{"formula": "La2Sc2Ge2H", "sg": "I4/mmm", "xc": "r2SCAN meta-GGA", "unscreened Drude plasma frequency ħω_p [eV]": 2.19, "minimum unscreened ħω_p over polarizations [eV]": 1.50, "lowest plasmon energy ħω_pl [eV]": 13.95, "solar energy absorption of an opaque layer [%]": 55, "visible transmittance T_vis at a film thickness of 10 nm [%]": 30, "width of the hyperbolic region [eV]": 0.00}
{"formula": "Li2Ti2RhIrGa2", "sg": "P-4m2", "xc": "r2SCAN meta-GGA", "Fermi-level density of states [per eV per atom]": 0.66}
{"formula": "CaMg2Br6", "sg": "C2/m", "xc": "r2SCAN+rVV10", "ΔE_f [eV/atom]": -1.89}
{"formula": "PbHgO3", "sg": "R-3", "xc": "r2SCAN meta-GGA", "ΔE_f [eV/atom]": -0.70}
{"formula": "Hg2P3Br", "sg": "Pbcn", "xc": "r2SCAN meta-GGA", "C11 [GPa]": 80.6, "C12 [GPa]": 36.4, "C13 [GPa]": 42.9, "C22 [GPa]": 60.9, "C23 [GPa]": 37.5, "C33 [GPa]": 86.8}
{"formula": "MgNiIn", "sg": "Fddd", "xc": "r2SCAN meta-GGA", "optical absorption per unit volume of a small spherical particle in water between 400 and 700 nm [μm²/μm³]": 14, "optical absorption per unit volume of a small spherical particle in water between 700 and 1350 nm [μm²/μm³]": 5.3}
{"formula": "Ba8P5H", "sg": "I-4", "xc": "r2SCAN+rVV10", "number of 5p electrons per barium atom in filled states": 6.0, "centroid of the occupied Ba 5p PDOS (E_VBM = 0) [eV]": -13.01, "number of 3p electrons per phosphorus atom in filled states": 5.0, "centroid of the occupied P 3p PDOS (E_VBM = 0) [eV]": -0.76, "number of 1s electrons per hydrogen atom in filled states": 1.6, "centroid of the occupied H 1s PDOS (E_VBM = 0) [eV]": -2.75}
{"formula": "NaBaSc(BO3)2", "sg": "R-3", "xc": "r2SCAN meta-GGA", "ΔE_f [eV/atom]": -3.02}
{"formula": "BSCl", "sg": "Pnma", "xc": "r2SCAN + spin-orbit coupling", "spin-orbit-induced spin splitting in the valence band [meV]": 0.00, "valence-band spin-splitting coefficient α [eV Å]": 0.00, "CB spin splitting [meV]": 0.00, "spin-splitting coefficient α_CB [eV Å]": 0.00}
{"formula": "paraelectric SbSI", "sg": "Pnma", "xc": "r2SCAN+rVV10", "atomic volume [Å³ per atom]": 30.1, "lab value": "volume = 29.73 Å³/atom (diffraction)"}
{"formula": "Sr2Cu2CoO7", "sg": "P1", "xc": "r2SCAN+U", "Sr 4d projected DOS at the Fermi level (states/eV per Sr atom)": 0.030, "Cu 3d projected DOS at the Fermi level (states/eV per Cu atom)": 0.25, "Co 3d projected DOS at the Fermi level (states/eV per Co atom)": 0.22, "O 2p projected DOS at the Fermi level (states/eV per O atom)": 0.36}
{"formula": "ScHf2N2", "sg": "Immm", "xc": "r2SCAN meta-GGA", "ΔE_f [eV/atom]": -1.59}
{"formula": "Ba(O2)3", "sg": "C2/c", "xc": "r2SCAN meta-GGA", "electron effective mass at 14° from the a axis [m_e]": 3.4, "electron effective mass m_e* along the b direction [m_e]": 8.2, "conduction-band effective mass at 14° from the normal to the (001) plane [m_e]": 10}
{"formula": "Rb2USe2S2", "sg": "Immm", "xc": "r2SCAN+rVV10", "ΔE_f [eV/atom]": -1.36}
{"formula": "HfVPd14", "sg": "P4/mmm", "xc": "r2SCAN meta-GGA", "Hf 5d projected DOS at the Fermi level (states/eV per Hf atom)": 0.28, "V 3d projected DOS at the Fermi level (states/eV per V atom)": 1.77, "Pd 4d projected DOS at the Fermi level (states/eV per Pd atom)": 0.84}
{"formula": "K3Cd2Cl2F5", "sg": "I4/mmm", "xc": "r2SCAN meta-GGA", "electron effective mass in the ab plane [m_e]": 0.52, "m_e*[001] [m_e]": 0.51}